Simulation summary

According to DFT (r2SCAN), the (110) surface of ordered Cd0.5Hg0.5S [Pmn21, no. 31] (14.6-Å-thick slab) has a CBM depth below vacuum of 4.73 eV.
At the DFT-PBE level, the (0001) surface of ilmenite-type zinc metastannate (9.5-Å-thick slab) shows a CBM depth below vacuum of 4.92 eV.
According to DFT (LDA), the (10-10) surface of 6H-zinc(II) sulfide [P63mc, no. 186] (11.1-Å-thick slab) has an ionization potential of 5.29 eV. Experimentally, ZnS (phase not stated) has an ionisation energy of 7.5 eV.
At the PBE+D3(BJ) level, an isolated sheet of 1T'-molybdenum ditelluride (1-layer slab) shows a work function Φ of 4.45 eV. In experiments on MoTe2 (1T' (monoclinic), P21/m), the work function is 4.5 eV (film, UPS).
According to Buckingham (force field), the (001) surface of titania(B) [C2/m, no. 12] (12.5-Å-thick slab) has an E_surf of 1.04 J m-2. In experiments on TiO2 (rutile, P42/mnm), the mean surface energy is 2.2 J/m² (surface enthalpy).
At the MACE-MPA-0+D3(BJ) (machine-learned potential) level, the (11-20) surface of InGaAlAs3 (indium gallium aluminum arsenide) [P3m1, no. 156] (8.1-Å-thick slab) shows an E_surf of 0.73 J m-2.
At the DFT-PBE level, the (11-20) surface of MgZn4S4Se [R3m] (3.9 Å film) shows an ionization potential of 6.26 eV.
At the PBE+D3(BJ) level, an isolated sheet of HfSnS2Se2 [Cm, no. 8] (2-layer-thick film) shows a cleavage energy E_cl of 0.37 J m-2.
At the DFT (LDA) level, Se substituting for As (site 2 of 7) in In6Ga2PAs7 [Pm] (1 in 14) (remark: doubtful: it includes the strain energy of another functional's geometry) shows a substitution energy of -0.09 eV.
At the DFT (LDA) level, In2TeSe [R3m] shows a lowest Γ-point phonon frequency excluding acoustic modes (imaginary reported as negative) of 36.36 cm-1.
At the PBE0@PBE level, an isolated sheet of ordered InSe0.5S0.5 [R3m, no. 160] (2-layer-thick film) shows a calculated E_gap of 2.49 eV.
At the DFT-PBEsol level, a neutral F interstitial in rhombohedral gallium trifluoride (32 atoms/cell) shows a maximum host-atom displacement Δr_max of 0.386 Å.